Calculated properties

Task: estimate the PBE result for Hf1 N2 O1 Si1 in P2$_1$.
Answer: formation energy -1.8 eV per atom

Q: What does PBE+D3(BJ) give for Ga1 In1 S1 Se1 in P$\bar{6}$m2 (-1% (0001) biaxial strain)?
A: The volume is 25 Å³ per atom.

Q: What does PBE give for HfO2 in Pca21 (+3% uniaxial strain along [100])?
A: The longest distance from Hf to its first shell of neighbours is 2.387 Å and the mean transverse strain is -0.468 %.

Task: estimate the PBE+D3(BJ) result for GaScBAs3 in P63mc.
Answer: formation energy -0.1 eV per atom

Task: estimate the PBE result for ordered Ga$_{0.5}$Al$_{0.5}$P in R3m.
Answer: volume 21 Å³ per atom

Q: What does LDA give for K3P in P63/mmc (+3.6% shear strain between [1-100] and [0001])?
A: The energy relative to the unstrained cell is 0.786 meV/atom and the shear stress is 0.217 GPa.

Task: estimate the vdW-DF2 result for Sn4S3Se2Te3 in Pm (-3.6% uniaxial strain along [010], other dimensions held).
Answer: density of states within about 0.4 eV of the Fermi level 0.337 states/eV per atom

Task: estimate the PBE+D3(BJ) result for MoReS3Te in P3m1 (at 1.5 GPa).
Answer: magnetic moment 0.1 μB per atom

Q: What does PBE give for SnSi2 in P3m1 (-3.6% biaxial strain in the (0001) plane, other dimensions held)?
A: The density of states within about 0.4 eV of the Fermi level is 0.206 states/eV per atom and the mean in-plane stress, positive in tension is -6.295 GPa.

Q: What does PBE give for 24R-carborundum (external pressure of 16 GPa)?
A: The electron effective mass is 0.46 electron masses.
In experiments on SiC (6H, P63mc) at ambient pressure, the electron mass is 0.61 m_e.

Task: estimate the EAM (force field) result for TaWMo in Fmm2.
Answer: volume 16 Å³ per atom

Q: What does PBEsol give for Co2 Si3 Ta1 Zr2 in Cmc2$_1$ (-1.6% (001) biaxial strain)?
A: The volume is 14 Å³ per atom.

Task: estimate the PBE result for Hf1 O8 Ti2 V1 in Cmmm (at the lattice parameters of HfNbTi$_2$O$_8$).
Answer: magnetic moment 0.1 μB per atom

Q: What does PET-MAD-S 1.6 (machine-learned potential) give for Zr3TiN2 in Pm?
A: The shear modulus (Hill average) is 84.60 GPa, the Young's modulus (Hill average) is 216.1 GPa, the Poisson's ratio (Hill average) is 0.278, the longitudinal speed of sound in a polycrystal is 6.554 km/s, the transverse speed of sound in a polycrystal is 3.637 km/s and the elastic Debye temperature is 487.7 K.

Task: estimate the PBEsol result for BaMn$_2$As$_2$ (barium manganese arsenide) in I4/mmm (external pressure of 20 GPa).
Answer: lattice constant a 3.654 Å, lattice constant c 12.32 Å, density 8.018 g/cm³, mean distance to the nearest neighbour 2.454 Å and mean distance from the Mn site to its 4 nearest neighbours 2.295 Å

Q: What does PBEsol give for ordered Sr$_{0.5}$Ca$_{0.5}$F$_2$ in R$\bar{3}$m (remark: without LO-TO splitting)?
A: The highest zone-center phonon is 324 cm⁻¹.

Q: What does r²SCAN give for β-Li2SO4 in P21/c (-2.25% uniaxial strain along [010])?
A: The electron effective mass is 0.63 electron masses.

Q: What does PBE give for Hg1 S6 Sn1 Sr4 in P$\bar{3}$m1?
A: The volume is 26 Å³ per atom.

Task: estimate the PBE+D3(BJ) result for 3R-gallium monoselenide ((0001) biaxial strain, ε$_∥$ = +1.5%, ε$_⊥$ = 0).
Answer: lowest optical phonon at the zone centre (negative if imaginary) 54.93 cm⁻¹

Task: estimate the GLLB-SC result for ordered Hg$_{0.25}$Cd$_{0.75}$S in P3m1 (at the lattice parameters of HgZn$_3$S$_4$).
Answer: hole mass (harmonic mean over directions) 0.380 m_e

Task: estimate the PBEsol result for PbZrO$_3$ (lead(II) zirconate) in Amm2.
Answer: computed smallest direct gap 2.851 eV

Q: What does RPBE give for BaCr2As2 in I4/mmm?
A: The density of states within about 0.2 eV of the Fermi level is 0.796 states/eV per atom and the largest spin moment on one atom is 2.677 μB.
Experimentally, it has an ordered moment of 1.88 μB (for Cr, at 2 K, by neutron diffraction, on a powder).

Q: What does GW (G₀W₀@PBE) give for Be2 Cl1 N2 Y1 in P$\bar{6}$m2?
A: The computed smallest direct gap is 3.265 eV.

Q: What does PBE give for spinel ZnCr2S4 in Fd-3m?
A: The largest spin moment on one atom is 2.687 μB.